Computed values

* CdMgBr2I2 in Pmm2, Se_{I} center (next to 2 Cd), 1 in every 8 substituted: PET-OMat-S+D3(BJ) (machine-learned potential) substitution energy 1.74 eV
* MoSSe in Pnma, sheet, 4 layers: DFT-LDA ionization energy 5.35 eV
* TaPt2S4Se2 in P-3m1, P_{Se} center, 1 in every 8 substituted: PBE+D3(BJ) substitution energy 0.50 eV
* MoNiSi in F-43m: GGA-PBE cell parameter a 5.604 Å, mass per unit volume 6.896 g/cm3, mean nearest-neighbor separation 2.427 Å, smallest interatomic separation 2.427 Å
* LaB5C in P4mm, (110) facet, t_film = 14.7 Å: r²SCAN+SOC workfunction 4.50 eV
* NiCu in P-6m2: GGA-PBEsol avg. Fermi velocity vF 3.543 10⁵ m/s
* NiPS3 in C2/m, sheet, 1 layer: PBE+D3(BJ) (remark: not the ground state; doubtful) DOS within ~0.2 eV of EF 0.224 states/eV per atom, spin polarization ratio near the Fermi energy -9.35 %
* orthorhombic TiNiSi in Pnma, (010) surface, 5.4 Å film: GGA-PBEsol workfunction 4.59 eV
* Ti5C2N3 in I4/mmm, Hf substituting for Ti (next to 2 C and 4 N), 10% Hf: GGA-PBE DOS within ~0.4 eV of EF 0.339 states/eV per atom
* GeS in R3m, (11-20) facet, t_film = 7.5 Å: RPBE ionization energy 4.76 eV; vs experiment: GeS (orthorhombic layered, Pnma): ionisation energy = 5.74 eV (XPS)
* Hf2GeSiO8 in I-4: GGA-PBEsol mass per unit volume 8.184 g/cm3, mean nearest-neighbor separation 1.786 Å, cell parameter a 4.779 Å, average nearest-neighbor distance around Hf (CN = 8) 2.178 Å
* PdAs2 in Pa-3, (001) facet, t_film = 6.0 Å: r²SCAN ionization energy 5.05 eV